| compound | space group | case | observed | method | remark | result |
|---|---|---|---|---|---|---|
| LaScO3 | P63/mmc | +3% uniaxial strain along [0001] | unstrained LaScO3 (Pnma): band gap = 6.0 eV (onset of optical conductivity) | HSE | - | calculated E$_g$ (direct) 4.948 eV |
| SnSSe | P-3m1 | - | - | r2SCAN+D3(BJ) | - | mean atomic volume 24.6 Å³ per atom |
| WSSe | P3m1, no. 156 | - | - | PBE+D3(BJ) | - | crystallographic density D$_x$ 8.742 g/cm³; mean NN distance 2.463 Å; a-axis length 3.221 Å; c 24.94 Å; mean bond length between the W site and its 6 nearest neighbours 2.473 Å |
| BiSbS$_3$ | - | two-dimensional (2D) nanosheet, +1.5% uniaxial strain in its plane, at right angles to a shortest lattice vector, other dimensions held | - | r²SCAN | doubtful | VBM depth below vacuum 6.25 eV |
| K$_6$NCl$_3$ | Fm$\bar{3}$m, no. 225 | - | - | GGA-PBEsol | - | formation energy from the elements -0.90 eV/atom |
| ordered PbS$_{0.5}$Se$_{0.5}$ | P4/mmm, no. 123 | - | - | DFT-LDA | - | crystallographic density D$_x$ 8.268 g/cm³; mean NN distance 2.977 Å; a-axis length 4.210 Å; c 5.955 Å; mean bond length between the Pb site and its 6 nearest neighbours 2.977 Å |
| Pt2Ni2GeSi | P-6m2 | - | - | PET-OMat-S (machine-learned potential) | - | formation energy from the elements -0.37 eV/atom |
| VPBr | - | two-dimensional (2D) nanosheet, +1% biaxial strain in its plane | - | GGA-PBE | - | near-Fermi-level density of states (DOS, window half-width ≈ 0.2 eV) 0.868 states/eV per atom; largest single-site spin moment (m$_{max}$) 0.188 μ_B |
| ZrTiTe4 | Cmc21 | - | - | PET-OMAD-S (machine-learned potential) | doubtful: it includes the strain energy of another functional's geometry | formation energy from the elements -0.65 eV/atom |
| WSeTe | P$\bar{6}$m2, no. 187 | +1.5% biaxial strain in the (0001) plane | - | PBE+D3(BJ) | - | a-axis length 3.435 Å; c 13.20 Å; crystallographic density D$_x$ 9.611 g/cm³; mean NN distance 2.640 Å; minimum first-shell coordination distance d$_{min}$ of Se 2.567 Å; first-shell Se bond distance (max.) 2.567 Å |
| ordered K$_{0.5}$Na$_{0.5}$ZnF$_3$ | Fm$\bar{3}$m, no. 225 | - | - | HSE06@PBE | - | calculated VBM–CBM gap 5.88 eV |
| Zn$_5$CoO$_6$ | P3m1, no. 156 | +2% biaxial strain in the (0001) plane | - | GGA-PBE | - | magnetic moment 0.25 μB/atom |
| AlInO$_3$ | R3, no. 146 | +2.25% biaxial strain in the (0001) plane, other dimensions held | - | MACE-MPA-0 (machine-learned potential) | - | strain-induced change in total energy 15.79 meV per atom; mean in-plane normal stress in the tension-positive convention 9.586 GPa |
| AlTlHfAs$_2$ | P$\bar{4}$m2, no. 115 | - | - | PET-OMAD-S (machine-learned potential) | - | formation energy from the elements -0.15 eV/atom |
| AlCd$_3$ | I4/mmm, no. 139 | at 8 GPa | - | GGA-PBEsol | - | near-Fermi-level density of states (DOS, window half-width ≈ 0.2 eV) 0.323 states/eV per atom; average electron speed at the Fermi level 14.20 10⁵ m/s |
| Mn$_9$Sr$_4$O$_{17}$ | C2, no. 5 | - | - | PBE+U | - | mean atomic volume 13.2 Å³ per atom |
| ordered AlAs$_{0.5}$P$_{0.5}$ | P$\bar{4}$m2, no. 115 | -0.5% uniaxial strain along [110] | - | GGA-PBE | - | mean lateral strain ε$_{lat}$ 0.164 % |
| GeSn$_2$S$_3$Se$_3$ | P3m1, no. 156 | - | - | PET-OMAD-S (machine-learned potential) | doubtful: it includes the strain energy of another functional's geometry | formation energy from the elements -0.32 eV/atom |
| PtNi3SiGe3 | Pm | - | - | GGA-PBEsol | - | mean atomic volume 13.6 Å³ per atom |
| AlYN$_2$ | Pm, no. 6 | - | - | GGA-PBEsol | - | direction-averaged hole mass m$_h$ (harmonic mean) 0.564 m0 |
| M′-TaNdO$_4$ | - | -2% biaxial strain in the (010) plane | TaNdO4 (P2/c): a = 5.244, b = 5.597, c = 5.428 Å (X-ray diffraction, on the paper's own axes) | GGA-PBEsol | - | a-axis length 5.104 Å; b 5.694 Å; c 5.276 Å; crystallographic density D$_x$ 8.496 g/cm³; mean NN distance 1.984 Å; minimum first-shell coordination distance d$_{min}$ of Ta 1.880 Å |
| PbSi$_3$ | C2/m, no. 12 | on the lattice of SnSi3 | - | BLYP | doubtful | near-Fermi-level density of states (DOS, window half-width ≈ 0.2 eV) 0.034 states/eV per atom |
| LaYSi$_2$O$_7$ | C2, no. 5 | - | - | GGA-PBEsol | - | mean atomic volume 13.6 Å³ per atom |
| Ti$_2$PbBaO$_6$ | P4/mmm, no. 123 | - | - | PBEsol0 | - | calculated VBM–CBM gap 3.80 eV |